[r2SCAN] YPd2Al3 (space group P6/mmm): phonon-limited resistivity at 300 K = 14.3 μΩ cm
[r2SCAN] Sc4N3H (space group Pm-3m): volume = 11.4 Å³ per atom
[r2SCAN] BaGe(AsO4)2 (space group C2/m): volume = 14.0 Å³ per atom
[r2SCAN] Na2UTe2O10 (space group C2/m): magnetic moment = 0.00 μB per atom
[HSE06] BaHCl (space group P4/nmm): computed least direct gap = 4.43 eV
[PBE] Nb2B2C (space group R-3m): density = 7.23 g/cm³, energy above competing phases = 27 meV/atom, cohesive energy = 7.51 eV/atom, states at Fermi level = 0.39 per eV per atom
[r2SCAN] ThCuSi (space group P63/mmc): width of the hyperbolic range of photon energy = 0.00 eV, chroma C* = 3, lightness L* = 75, redness a* = 3, yellowness b* = 1, least plasma energy over polarisations = 3.21 eV
[r2SCAN] zinc-blende ZnTe: volume = 28.6 Å³ per atom; vs measured: volume = 28.08 Å³/atom (diffraction)
[a switching path (energies and Berry phases in PBEsol)] AgZnScS3 (space group R3m): ideal switching field = 115.2 MV/cm
[HSE06] PbICl (space group R-3m): computed band gap = 3.21 eV
[LDA] Li2S (space group P42/mnm): depth of absorption at 30.4 nm by TDDFT = 824.4 nm, depth of absorption at 58.4 nm by TDDFT = 31.8 nm, reflectance at 30.4 nm by TDDFT = 0.06 %, reflectance at 58.4 nm by TDDFT = 3.5 %, depth of absorption at 30.4 nm over that at 58.4 nm = 25.9
[anisotropic Eliashberg theory in r2SCAN] BaCd2Ge2 (space group I4/mmm): superconducting temperature by anisotropic Eliashberg theory in r2SCAN = 0.3 K
[HSE06 with spin-orbit coupling] Na2HgSnTe4 (space group I-42m): band gap by HSE06 with spin-orbit coupling = 0.57 eV, inversion energy by HSE06 (negative if inverted) = 0.86 eV, topological band gap by HSE06 = 0.00 eV
[r2SCAN] CoNiBeSi (space group F-43m): largest atomic moment = 0.98 μB, magnetisation = 0.37 T, size of the spin polarisation at Fermi level = 44 %, lead of parallel spins over the best other order = 68 meV per magnetic atom
[r2SCAN+rVV10] LiZnSb (space group F-43m): magnetic moment = 0.00 μB per atom
[PBEsol with the coupling to phonons] LiPdH (space group P4/mmm): Sommerfeld coefficient γ = 1.31 mJ/(mol K²)